Calculated properties

Within DFT (PBE), Zr3TaAl2C2 (P3m1, No. 156) (-0.75% uniaxial strain parallel to [0001]) is found to have an atomic volume of 16.5 A^3/atom.
Within DFT (PBE), PtPdSi2 (P21/m, No. 11) is found to have an atomic volume of 15.4 A^3/atom.
Cd4SSe2Te (Pm, No. 6) (+0.75% isotropic strain within the (010) plane) was studied in PET-MAD-S 1.6 (machine-learned potential), where its atomic volume equals 29.6 A^3/atom.
Within WC, Li13Sn5 (P-3m1, No. 164) (6 GPa) is found to have an atomic volume of 15.5 A^3/atom. When Li13Sn5 (P-3m1) at ambient pressure is measured, the volume is 18.20 Å³/atom (diffraction).